Simulation summary

| compound | symmetry | system | measured | theory | remark | result |
|---|---|---|---|---|---|---|
| AgCd2InSe4 | I-42m | Sr on Ag's site | - | DFT-HSE06 | - | (0/1+) CTL above the VBM 1.18 eV; donor ionization energy (0/1+) 0.01 eV |
| triclinic LiMo3O4(PO4)3(001) surface | P-1 | O-terminated, with O beneath | - | r²SCAN+U | - | μ_loc (topmost Mo atoms) 0.03 μ_B |
| monoclinic CdZn2Te3 | Cc | Te-on-Cd antisite defect | - | r²SCAN+rVV10 with HSE06 band edges | - | N_unpaired (q = +2) 0.00; N_unpaired (q = +1) 1; N_unpaired (q = 0) 0.00; N_unpaired (q = -1) 1; N_unpaired (q = -2) 0.00 |
| monoclinic La15GdO24(001) surface | C2 | LaO3-terminated, with 2 La beneath, from the bulk band edges | - | DFT-HSE06 | - | electron affinity χ 0.12 eV |
| rhombohedral Ba2Mg(BO3)2 | R-3m | Al replacing Mg, in the growth limit that most favours this defect | - | r²SCAN with HSE06 band edges | - | defect formation enthalpy with the Fermi energy at midgap 0.40 eV |
| monoclinic YGaO3(100) surface | C2/c | Ga-terminated, with O and 2 O beneath, from the bulk band edges | - | DFT-HSE06 | - | ionization energy 8.63 eV |
| Ag2HgGeTe2Se2 | C2 | (110) surface, ending in half a plane of Hg over Se, from the bulk band edges | - | DFT-HSE06 | - | electron affinity χ 4.70 eV |
| diamond cubic Si | Fd-3m | Ge on Si's site next to interstitial Na | - | DFT-HSE06 | - | magnetic moment (q = +1) 0 μ_B |
| Mg2HgCdS4 | I-42m | Hg vacancy, in the growth that favours it most | - | r²SCAN with HSE06 band edges | further charges may be stable | formation energy at the VBM for charge state -2 5.08 eV |
| wurtzite AlN | P63mc | pair made of C replacing N and C replacing N | - | DFT-HSE06 | - | metastable (1+/2+) CTL above the VBM 1.52 eV; metastable (1+/2+) CTL below the CBM 4.08 eV; metastable (0/1+) CTL above the VBM 1.39 eV; metastable donor ionization energy (0/1+) 4.21 eV |
| InGa2Te3 | C2/m | O on Te's site, site 4i at 0.47 0 0.68 | - | DFT-HSE06 | further charges may be stable | (2-/0) CTL above the VBM 1.54 eV; (2-/0) CTL below the CBM 0.07 eV |
| tetragonal Ba4SrF10(120) surface | I4/m | Ba4SrF10-terminated, with Ba4SrF10 beneath | - | DFT-r2SCAN | - | vertical relaxation of surface fluorine (negative towards the centre of the slab) -0.06 angstrom; vertical relaxation of surface barium (negative towards the centre of the slab) -0.11 angstrom; vertical relaxation of surface strontium (negative towards the centre of the slab) -0.27 angstrom |
| kotulskite (PdTe) | P63/mmc | - | volume 21.17 Å³/atom (diffraction) | DFT-r2SCAN | - | atomic volume 21.7 A^3/atom |
| cassiterite (SnO2) | - | La replacing Sn | - | r²SCAN with HSE06 band edges | further charges may be stable | acceptor ionization energy (1-/0) 0.95 eV; (1-/0) CTL below the CBM 1.89 eV |
| rutile TiO2 | P42/mnm | As replacing O | - | r²SCAN with HSE06 band edges | further charges may be stable | emission FWHM at 300 K for hole capture in charge state -1 0.56 eV |
| triclinic Y3BiO7(102) surface | P-1 | terminated by 3 O, with 3 O and O beneath, from the bulk band edges | - | DFT-HSE06 | - | electron affinity χ 4.39 eV |